Calculated properties

carbon diselenide(112) surface in Cmce by r2SCAN+rVV10 -> γ_surf 0.1 J/m^2
calcium hafnate in Cmcm by HSE06 -> theoretical minimum direct band gap 4.88 eV
Cd4BeS5 in I-4 by r2SCAN -> crystal density 4.54 g/cm3, energy relative to competing phases 25 meV atom⁻¹, atomisation energy per atom 3.15 eV/atom
CaZn2As2 in P-3m1, temperature: 600, bands: hse06, doping: 19 by r2SCAN's bands fitted to HSE06's (with spin-orbit coupling) -> signed HSE06+SOC energy gap of the underlying bands (negative = overlap) 1.18 eV
GdZr2Ni2RuSb3 in P3m1, temperature: 300, mass of: Gd, mass: 91.2 by Boltzmann equation in r2SCAN, with Gd's mass set to 91.2 (remark: without scattering by spins) -> b-axis lattice thermal conductivity at room temperature (BTE, r2SCAN) with the atomic mass of one element changed 7.73 W/m-K, κL along c at room temperature (r2SCAN BTE, mass of one atomic species changed) 6.55 W/m-K
Na4Ca2LaN2(0001) surface in P-3m1 by r2SCAN+rVV10 -> γ_surf 0.3 J/m^2
Na2TlBi3 in P-3m1 by r2SCAN+rVV10 -> crystal density 7.31 g/cm3, energy relative to competing phases 109 meV atom⁻¹, atomisation energy per atom 2.20 eV/atom, density of states at the Fermi energy 0.166 per eV per atom
SiP2S in Pmmn by HSE06 -> theoretical minimum direct band gap 1.85 eV
TiCuSn in P63mc by r2SCAN+rVV10 -> crystal density 7.69 g/cm3, energy relative to competing phases 9 meV atom⁻¹, atomisation energy per atom 4.44 eV/atom, density of states at the Fermi energy 0.40 per eV per atom
Tc5Si3 in I4/mcm, (101) surface by PBEsol -> E_vac − EF 4.9 eV
CaCu2SnGeTe4 in Cm by r2SCAN+rVV10 -> crystal density 6.10 g/cm3, energy relative to competing phases 96 meV atom⁻¹, atomisation energy per atom 3.54 eV/atom
YB in P6/mmm by r2SCAN+rVV10 -> average volume per atom 17 Å³/atom
LaCuZnP2(01-11) surface in P3m1 by r2SCAN -> γ_surf 0.6 J/m^2
V3Mn15Fe3Si7 in R3 by r2SCAN -> ΔEf -0.3 eV/atom
Ra2AuP in Fm-3m, temperature: 300 by r2SCAN+rVV10 -> highest principal lattice thermal conductivity (LTC) at room temperature from an r2SCAN phonon BTE calculation 1.40 W/m-K, mean κ_lat at room temperature with no phonon–isotope scattering (r2SCAN phonon BTE) 1.40 W/m-K, Γ_4ph/Γ_total of heat-carrying phonons at room temperature (r2SCAN, BTE) 28.1 %, Λ50 at room temperature (phonon BTE, r2SCAN) 9.5 nm, lattice contribution to the thermal conductivity along a at room temperature (Boltzmann transport, r2SCAN functional) 1.40 W/m-K, b-axis κl at room temperature obtained by solving the BTE with the r²SCAN functional 1.40 W/m-K
AlSiS3 in Cmc21 by optB88-vdW -> average volume per atom 20 Å³/atom
Ga2Rh4O9 in P-3c1, temperature: 300 by r2SCAN -> κL,c(300 K) from DFT (r2SCAN) + phonon BTE 21.96 W/m-K
nickel monophosphide in P63/mmc by r2SCAN -> G 72 GPa, modulus of elasticity in tension 190 GPa
BaMoO3 in P63/mmc by r2SCAN -> ΔEf -2.6 eV/atom [observed: BaMoO3 (Pm-3m): formation enthalpy -1227 kJ/mol, or -2.543 eV per atom (give or take 0.031, at 298 K, by bomb calorimetry and emf)]
Rh3AlBi2(10-10) surface in P-62m by r2SCAN+rVV10 -> γ_surf 1.0 J/m^2
KBaBi2O6 in Fm-3m by r2SCAN+rVV10, for the best-conducting or the mean polarisation -> ħω at interband Im ε = 1 (best-conducting or mean polarization) 2.16 eV, lowest plasmon resonance energy (max-conductivity or avg. polarization) 1.72 eV
Cu3NiPd2O6 in I4122, temperature: 300 by Boltzmann equation in r2SCAN -> ⟨Γ/ω⟩ (phonon BTE, r2SCAN, 300 K) 0.58 %, fraction of the phonon thermal conductivity carried by interband tunneling at room temperature (r2SCAN BTE) 2.46 %
AlGe2Si2As in P3m1 by r2SCAN -> average volume per atom 22 Å³/atom
Ga2GeTe2 in R3m, temperature: 600, bands: hse06, carriers: electrons, doping: 19 by strained cells' levels (r2SCAN, without spin-orbit coupling) -> conduction-band deformation potential 2.6 eV
ScTi3Mo3 in R-3 by r2SCAN -> √⟨v_F²⟩ 2.43 10⁵ m/s, ωp (E ∥ a) 3.02 eV, b-axis plasma energy ħω_p 3.02 eV, plasma frequency along the c axis 2.84 eV
ReAlSi in I4mm by r2SCAN+rVV10 -> ΔEf -0.5 eV/atom
AlHfNbO6 in P42nm, gap: HSE06, wavelength: 193, period: 100, width: 30, height: 150 by Meep, on r2SCAN with the gap of HSE06 -> wire-grid polarizer extinction ratio at 193 nm 26.2 dB, optical transmission through the wire-grid polarizer (WGP) at 193 nm 28 %
ordered Ge0.75Si0.25O2 in Cmmm by HSE06 -> ΔEf -1.9 eV/atom
YIn11N12 in P3m1 by Boltzmann equation in r2SCAN+rVV10 (remark: without scattering by electrons; metallic, and in good metals electrons carry most of the heat; the lattice part leaves out scattering by electrons, so may be too high) -> r2SCAN Boltzmann-transport lattice thermal conductivity anisotropy (highest/lowest direction) at room temperature 1.93, smallest principal value of the lattice thermal conductivity tensor at room temperature from the Boltzmann transport equation with r²SCAN 30.95 W/m-K, average lattice thermal conductivity at room temperature from the Boltzmann transport equation with r2SCAN 50.14 W/m-K, average lattice thermal conductivity at room temperature for a grain size of 20 nm (r2SCAN+rVV10) 9.14 W/m-K
CaLaPt(001) surface in P4/mmm by r2SCAN -> γ_surf 0.7 J/m^2
AlSn2Ge2TaO12 in Cmm2 by r2SCAN -> G 121 GPa, modulus of elasticity in tension 310 GPa
TaNb2MoS2 in P4mm by PBEsol -> bulk elastic modulus 118 GPa